Calculated properties

1. InGeTe3 (#148): vdW-DF3-opt1 formation enthalpy -0.16 eV/atom
2. HfMoTiN3 (P-3m1): DFT-HSE06 calculated bandgap energy 0.00 eV
3. Mg2CuAgSb2 (#115): DFT-r2SCAN bulk elastic modulus 71 GPa
4. ScSnSbTe4 (R3m): DFT-HSE06 calculated direct band gap 0.695 eV
5. Ti3Mn2Ru (#123): PBEsol+DMFT largest local d moment surviving at long times in the paramagnet 0.476 Bohr magnetons, highest instantaneous on-site magnetic moment of the d electrons 1.958 Bohr magnetons, quasiparticle mass enhancement 1.384
6. NbMoGe2 (#44): PET-OMat-S (machine-learned potential) Voigt–Reuss–Hill shear modulus 53.57 GPa, VRH Young's modulus 143.6 GPa, VRH Poisson's ratio 0.341, polycrystalline longitudinal sound velocity 5.239 km/s, S-wave velocity of the polycrystalline material 2.576 km/s, θD from the mean sound velocity 333.7 K
7. TiNbPd4 (#65): DFT-HSE06 (remark: doubtful: the cell and its end members may not have kept one structure) mixing energy relative to NbPd2 and TiPd2 in the I4/mmm structure -18.21 meV per atom
8. Cd6MgTe7 (R3m): DFT-PBEsol (remark: without LO-TO splitting) maximum zone-center phonon frequency (no LO-TO splitting) 263 cm⁻¹
9. Fr2Rb6TeSe3 (#42): MS0 conduction-band effective mass 0.33 m0
10. CsAsF6 (R-3m): PET-OMAD-S+D3(BJ) (machine-learned potential) average volume per atom 17.3 Å3/atom
11. SrNbP2O8 (#12): SevenNet-0 (machine-learned potential) (remark: without LO-TO splitting) maximum zone-center phonon frequency (no LO-TO splitting) 1104 cm⁻¹
12. rutile hafnium oxide (#136), at 2.5 GPa: PET-OMat-S (machine-learned potential) average volume per atom 12.5 Å3/atom; vs experimental value: HfO2 (P21/c) at ambient pressure: volume 11.53 Å³/atom (diffraction)
13. Pt3Ni2Ag (#123): DFT-PBEsol electronic DOS in a window of about ±0.2 eV centered on the Fermi energy 1.226 states/eV per atom, spin polarization near EF -39.58 %, Voigt–Reuss–Hill shear modulus 80.37 GPa, VRH Young's modulus 215.5 GPa, elastic stiffness constant C11 370.0 GPa, elastic stiffness constant C12 140.7 GPa
14. TiTa5C3 (#146): DFT-PBEsol (remark: without LO-TO splitting) maximum zone-center phonon frequency (no LO-TO splitting) 694 cm⁻¹
15. Li6YLuP4 (#12): WC (remark: doubtful: it includes the strain energy of another functional's geometry) formation enthalpy -1.02 eV/atom
16. arsenic trioxide (As2O3) (#159), at 10 GPa: mTASK calculated direct band gap 3.412 eV; vs experimental value: As2O3 (monoclinic, P21/c) at ambient pressure: band gap 4.0 eV
17. CaZnCu (#129): MACE-MPA-0 (machine-learned potential) min. optical phonon freq. at Γ (imag. as negative) 81.11 cm⁻¹
18. Mg5SeS2Te2 (#44): PBEsol+D3(BJ) conduction-band effective mass 0.20 m0
19. Pd3Au (#139), at 8 GPa: DFT-HSE06 electronic DOS in a window of about ±0.2 eV centered on the Fermi energy 0.895 states/eV per atom, Fermi-surface average of vF 4.162 10⁵ m/s
20. Li2Mg2TlGaO6 (#5), (001) plane strained biaxially by +1.5%: DFT-PBEsol static dielectric constant κ 22.8
21. ordered Mg0.4Zn0.6S (#160), strained +3.38% in shear between [1-100] and [11-20]: r²SCAN+D3(BJ) E_strain 2.063 meV per atom, shearing stress (τ) 0.956 GPa
22. NiGaO3 (#194), (11-20) plane strained biaxially by -0.5%: HSEsol average volume per atom 9.7 Å3/atom
23. Ag2YBiTe4 (#10), at the lattice parameters of Na2YBiTe4: DFT-r2SCAN (remark: without LO-TO splitting) maximum zone-center phonon frequency (no LO-TO splitting) 148 cm⁻¹
24. BaCaZnCd (F-43m): DFT-HSE06 (remark: doubtful: it includes the strain energy of another functional's geometry) formation enthalpy -0.21 eV/atom